Computed values

## orthorhombic BaEr₂NiO₅ (Immm)
r2SCAN+U results
cell volume per atom: 13.3 Å³ per atom
measured: volume 13.45 Å³/atom (diffraction)

## tetragonal Fe₂NiAl (P4₂/mmc)
r²SCAN results
ρ_calc: 6.98 g/cm3
decomposition energy ΔE_d (compound minus competing phases): 60 meV per atom
cohesive energy (E_coh): 4.67 eV per atom
density of states at the Fermi level: 0.64 per eV per atom

## PbCr2O8 (P-3m1)
r2SCAN+rVV10 results
E_form: -1.46 eV per atom

## Rb2TlInS4 (C222)
r2SCAN+rVV10 results
E_form: -0.96 eV per atom

## monoclinic Mn₅O₈ (C2/m)
HSE06 results
maximum on-site magnetic moment: 4.13 Bohr magnetons
magnetisation μ_0M: 0.00 T
energetic preference for ferromagnetism over the lowest-lying alternative ordering: -17 meV per magnetic atom
measured: ordered moment 3.8 μB (for Mn, give or take 0.2, the largest of three sites, at 9 K, by neutron diffraction, on a powder)

## tetragonal CrAsO₄ (chromic arsenate) (P-42₁m)
r2SCAN+U results
E_form: -1.81 eV per atom
measured: CrAsO4 (phase not stated): formation enthalpy -1062.1 kJ/mol (298.15 K)

## tetragonal MnOF₃ (P4₂/mnm)
r2SCAN+rVV10 results
ρ_calc: 3.77 g/cm3
cohesive energy (E_coh): 3.81 eV per atom
density of states at the Fermi level: 0.159 per eV per atom

## Rh2GeTe2 (P-3m1)
r2SCAN+rVV10 results
E_form: -0.33 eV per atom